At the RPBE level, Si_N (site 1 of 3) in monoclinic Al4N3P in Pm, No. 6 (ε_biaxial = +1.5%, strain plane (001) in the ordered-cell basis, doping level 1/12) (remark: doubtful: the moment doesn't fit the electron count, so bands are partly filled on this k-mesh) shows a net spin moment of the cell of 0.625 μB and a largest spin moment on one atom of 0.078 μB.
At the HSE06@PBE level, the (11-20) facet of CuPt-ordered GaAlAs2 (6.1 Å thick) shows an electron affinity of 4.6 eV.
At the DFT-PBEsol level, the (110) surface of bcc Fe in Im-3m (17.7 Å film) shows a work function of 5.0 eV. In the lab, it shows a work function of 5.12 eV ((110) face).
At the DFT (LDA) level, osbornite (titanium(III) nitride) shows a formation energy of -2.1 eV/atom. In the lab, TiN (Fm-3m) shows a formation enthalpy of -80 kcal/mol (298 K).